DFT results

Formula & Symmetry & Case & experiment & Theory & Remark & Result \\
\hline
Na2NiCrF7 & Imma & -1.5% biaxial strain in the (001) plane & Na2NiCrF7 (Imma): a = 7.183, b = 10.224, c = 7.414 Å (powder, on the paper's own axes) & r2SCAN & - & a-axis lattice constant 7.033 Å; b-axis lattice constant 10.04 Å; cell length c 7.470 Å; mass per unit volume 3.646 g cm⁻³; average nearest-neighbor distance 1.986 Å; shortest Cr–neighbor distance in the first coordination shell 1.900 Å \\
Br6 Ca1 La1 Na1 & P3 & - & - & PBEsol & - & volume per atom 27.2 Å3/atom \\
Au1 Bi1 Ca1 & P63/mmc & at 4 GPa & Au1 Bi1 Ca1 (F-43m) at ambient pressure: volume 26.80 Å³/atom (diffraction) & BEEF-vdW & - & volume per atom 26.3 Å3/atom \\
At2 Cd1 & R-3m & - & - & LDA & - & formation enthalpy -0.60 eV/atom \\
Cu2ZnGeTe4 & I-42m & - & - & PET-OMat-S (machine-learned potential) & - & formation enthalpy -0.19 eV/atom \\
2H-WSe2 & P63/mmc & +3.38% shear strain between [1-100] and [11-20] & unstrained WSe2 (P63/mmc): refractive index 4.5 (at 589 nm, only one index listed) & r2SCAN & - & photon energy at which the absorption coefficient reaches 10 μm⁻¹ 1.775 eV; reflectivity R(λ = 589 nm) 38.58 %; refractive index n (λ = 589 nm) 4.226; k at 589 nm 0.460; refractive index n (λ = 193 nm) 1.818; k at 193 nm 2.396 \\
Ag2 Ge1 Hg1 Se4 & Pmn21 & - & - & HSE06 & - & calculated band gap Eg 0.59 eV \\
rutile tin(IV) oxide & P42/mnm & biaxial ε∥ = -2.25%, (100) plane & unstrained SnO2 (P42/mnm): volume 11.92 Å³/atom (diffraction) & MACE-MPA-0 (machine-learned potential) & - & volume per atom 12.3 Å3/atom \\
Co1 Pd2 Sn1 & F-43m & - & - & SCAN & - & DOS near EF (about ±0.2 eV) 0.421 states/eV per atom; average vF 8.640 10⁵ m/s; spin polarization ratio near the Fermi energy -15.28 %; largest local magnetic moment (spin contribution) 1.896 μB \\
Co1 Ru4 Zr5 & P4/mmm & - & - & r2SCAN & doubtful & DOS near EF (about ±0.2 eV) 0.423 states/eV per atom \\
Cu1 S2 Sr1 & P4/mmm & - & - & N12-SX & - & DOS near EF (about ±0.2 eV) 0.178 states/eV per atom; average vF 10.57 10⁵ m/s \\
Ta3AgAu & Fmm2 & Fmm2 order & - & r2SCAN & - & volume per atom 17.5 Å3/atom \\